Calculated properties

Ca₄Ta₃NbN₈ (space group R-3m)
functional: linear response in PBEsol
electron-phonon coupling constant λ: 0.89

Y₂Co₃Al₉ (space group Cmcm)
functional: linear response in PBEsol
electron-phonon coupling constant λ: 0.29

ZrNb₆ (space group R-3)
functional: linear response in r2SCAN
electron-phonon coupling constant λ: 2.20
experiment: ZrNb6 (alloy, Im-3m): electron–phonon coupling constant = 0.92 (by McMillan's formula, McMillan formula from Tc and the Debye temperature)

ZnTi₆N₄ (space group Cmcm)
functional: linear response in r2SCAN
electron-phonon coupling constant λ: 0.40